DFT results

With MACE-MPA-0 (machine-learned potential), we obtain for Pb2BiTaO6 (Amm2, #38) (under biaxial strain of +1% in the (001) plane, other dimensions fixed) an energy relative to the unstrained cell of 2.046 meV/atom and a mean in-plane stress, positive in tension of 1.823 GPa.

With PET-OMat-S (machine-learned potential), we obtain for Cs2BaTiS4 (P-3m1, #164) a lowest optical phonon at the zone centre (negative if imaginary) of -79.44 cm⁻¹.

With PBEsol, we obtain for SbAl2PAs2 (Cm) an energy of formation of -0.13 eV/atom.

Calculations on TiWO5 (I4mm, #107) with LDA (remark: doubtful: it includes the strain energy of another functional's geometry) yield an energy of formation of -2.65 eV/atom.

With PBE, we obtain for GeSe2 (I-42d, #122) a lowest optical phonon at the zone centre (negative if imaginary) of 46.95 cm⁻¹.

With SCAN, we obtain for B2NP (R3m, #160) a theoretical smallest direct gap of 1.564 eV.

Calculations on TiVCSn (P3m1, #156) with PET-OMat-S (machine-learned potential) (remark: without LO-TO splitting) yield a top optical phonon of 668 cm-1.

Calculations on InAlAsBi (P3m1, #156) with LDA yield an elastic constant C33 of 102.0 GPa, an elastic constant C44 of 18.61 GPa, a Poisson's ratio (Hill average) of 0.317, a longitudinal speed of sound in a polycrystal of 3.572 km/s, a transverse speed of sound in a polycrystal of 1.849 km/s and an elastic Debye temperature of 200.6 K.

Calculations on Fe3AlB (Pm-3m, #221) (fixed Fe3AlC cell) with PBEsol yield a mean distance to the nearest neighbour of 2.010 Å and a mean distance from the B site to its 6 nearest neighbours of 1.856 Å.

With HSE06+D3(BJ), we obtain for ordered Hg0.25Zn0.75Se0.5Te0.5 (P3m1, #156) a theoretical band gap of 0.41 eV.

Calculations on HgBr (I4/mmm, #139) (ε = +1.6% along [100], all other strain components zero) with r²SCAN+D3(BJ) yield an energy relative to the unstrained cell of 0.383 meV/atom and a uniaxial stress, positive in tension of 0.304 GPa.

Calculations on YTaS2 (R-3m, #166) with PBE yield a density of states within about 0.2 eV of the Fermi level of 0.847 states/eV per atom and a mean Fermi velocity of 3.914 10⁵ m/s.

With PW91, we obtain for rutile SnO2 (P42/mnm, #136) ((001)-plane biaxial strain: +1.5%) a lowest optical phonon at the zone centre (negative if imaginary) of 77.01 cm⁻¹.

Calculations on TaV2WO8 (Cmm2, #35) with PBEsol (remark: not the ground state; doubtful) yield a largest spin moment on one atom of 1.219 μB.

Calculations on AgO4I (I-42m, #121) ((001)-plane biaxial strain: -0.5%) with HSE06 yield a theoretical band gap of 1.63 eV. When unstrained AgO4I (I41/a) is measured, the optical gap is 1.69 eV (powder, direct, UV-vis diffuse reflectance).

With SevenNet-0+D3(BJ) (machine-learned potential), we obtain for Sc2ZrGeO7 (Cmc21, #36) a volume of 11.9 Å³/atom.

With r2SCAN, we obtain for ordered Hf0.5Zr0.5C (Cm, #8) an energy of formation of -1.12 eV/atom.

Calculations on TiNb3Li4 (Im-3m, #229) ((111)-plane biaxial strain: -1%) with LDA yield a volume of 14.2 Å³/atom.

Calculations on hexagonal close-packed Os (ε_[11-20] = -2%, uniaxial) with LDA yield a volume of 13.5 Å³/atom. Experiment gives unstrained Os (P63/mmc) a volume of 13.98 Å³/atom (diffraction).

Calculations on Mn6IrPt (P-6m2) (+1.5% biaxial strain in the (0001) plane) with PET-OMat-S (machine-learned potential) yield a volume of 12.0 Å³/atom.

With PBE+D3, we obtain for Li2O (Fm-3m, #225) ((110)-plane biaxial strain: +2.4%) (remark: without LO-TO splitting) a top optical phonon of 557 cm-1. When unstrained Li2O (antifluorite, Fm-3m) is measured, the highest zone-centre phonon is 520 cm⁻¹ (powder, Raman spectroscopy).

With PBEsol, we obtain for Na2HCl (R-3m, #166) ((0001)-plane biaxial strain: -2.4%) a lattice constant a of 3.632 Å, a lattice constant c of 18.56 Å, a density of 1.936 g/cm³, a mean distance to the nearest neighbour of 2.555 Å, a shortest distance from H to its first shell of neighbours of 2.500 Å and a longest distance from H to its first shell of neighbours of 2.500 Å.

With PET-OMat-S (machine-learned potential), we obtain for Eu2HgAl (Fm-3m, #225) an energy of formation of -0.39 eV/atom.

Calculations on β-Sn3N4 (P63/m) with MACE-MPA-0 (machine-learned potential) yield a volume of 17.1 Å³/atom.

Calculations on TiTa (Cmmm, #65) with PBE+SOC yield a density of states within about 0.2 eV of the Fermi level of 1.739 states/eV per atom and a mean Fermi velocity of 3.314 10⁵ m/s.

Calculations on a freestanding sheet of ZrPtS4 (uniaxial ΔL/L_0 = -1% along the in-plane direction orthogonal to a shortest lattice vector) with HSE06@PBE yield a theoretical band gap of 1.42 eV.

With MACE-MPA-0 (machine-learned potential), we obtain for LaTiSi (I41md, #109) a volume of 24.0 Å³/atom.

Calculations on Pb2ZrTiO6 (P4/mmm) (started as Cmmm) with SevenNet-l3i5 (machine-learned potential) yield an energy relative to the P4/mmm structure of 0.00 meV/atom.

Calculations on VAsCl (P3m1, #156) with PBE+D2 yield a density of states within about 0.2 eV of the Fermi level of 0.664 states/eV per atom, a spin polarisation near the Fermi level of -15.29 % and a largest spin moment on one atom of 0.517 μB.

Calculations on Pb8Se7Te (C2/m) (-2% biaxial strain in the (100) plane) with GFN1-xTB (tight binding) yield an energy relative to the unstrained cell of 5.409 meV/atom and a mean in-plane stress, positive in tension of -1.677 GPa.

Calculations on MoSbS3 (P3m1) with rev-vdW-DF2 yield an energy of formation of -0.22 eV/atom.

With PBEsol, we obtain for Ga3InP4 (P3m1) a mean electron mass of 0.16 m_e.